Calculated properties

tetragonal GaBi (P4/mmm, No. 123); PBE; θ_D from the mean sound velocity 110.0 K
rhombohedral ZnSiAs2 (R3m, No. 160); PET-OMat-S (machine-learned potential); average volume per atom 22.6 A^3/atom
FeMoPBi (P3m1); SCAN; net magnetization 0.43 μB/atom
CdHgSTe (P3m1), -0.8% biaxial strain in the (0001) plane; Stillinger-Weber (force field); strain energy per atom 1.050 meV/atom; avg. in-plane stress (+ = tension) -0.720 GPa
tetragonal LaPd2Ge2 (I4/mmm, No. 139); r2SCAN; lattice parameter along the a axis 4.384 Å; length of lattice vector c 10.13 Å; D_calc 8.480 g cm⁻³; mean NN distance 2.689 Å; shortest bond length from La to its first coordination sphere 3.345 Å; maximum first-shell La–neighbour separation r_max 3.349 Å; vs observed: a = 4.338, c = 10.063 Å (CeAl2Ga2 type)
cubic LiRhIn2 (Fm-3m, No. 225); PBE; compression modulus 91 GPa
rhombohedral Y3GaO6 (R3, No. 146); r2SCAN; theoretical bandgap 4.69 eV; vs observed: Y3GaO6 (Cmc21): band gap = 5.49 eV (powder, UV-visible absorption)
tetragonal Hf3NbO8 (P-4m2, No. 115), -0.8% biaxial strain parallel to (110); PET-MAD-S 1.6 (machine-learned potential); strain energy per atom 2.115 meV/atom; avg. in-plane stress (+ = tension) -3.848 GPa